PET-OMAD-S (machine-learned potential) predicts that hexagonal La2O3 [P-3m1] (remark: doubtful: it relaxed to a cell whose proportions differ from the given one's by over 8%) has a volume of 16 Å³ per atom. As measured, La2O3 (Ia-3) has a volume of 18.62 Å³/atom (diffraction).

GW (G0W0 from LDA) predicts that ZrPI [P3m1] has a calculated band gap of 2.1 eV.

DFT-PBEsol gives CoF4Ni [Cmmm] (under biaxial strain of +3.6% in the (001) plane) a net moment of 0.2 μB per atom.

DFT-PBE gives AsIn3Sb2 [C2221] a density of 5.384 g/cm³, a mean distance to the nearest neighbour of 2.755 Å, a lattice constant a of 6.493 Å, a lattice constant b of 19.40 Å and a lattice constant c of 6.494 Å.

DFT (LDA) predicts that GaAlS3 [R-3] has an elastic constant C13 of 59.73 GPa, an elastic constant C33 of 174.6 GPa, an elastic constant C44 of 32.65 GPa, a Poisson's ratio (Hill average) of 0.321, a longitudinal speed of sound in a polycrystal of 6.546 km/s and a transverse speed of sound in a polycrystal of 3.364 km/s.

B3LYP gives ordered Ge0.5Si2.5N4 [I-4] a calculated smallest direct gap of 5.964 eV.

PET-OMat-S (machine-learned potential) predicts that SnTe [R-3m] (on the lattice of GeTe) has a bulk modulus of 70 GPa. In experiments on unstrained SnTe (Fm-3m), the bulk modulus is 37.8 GPa (isotropic average of measured elastic constants).

PET-OMat-S (machine-learned potential) predicts that zinc-blende FeN ([110] axis strained uniaxially by +1.6%) has a lowest optical phonon at the zone centre (negative if imaginary) of 601.2 cm⁻¹.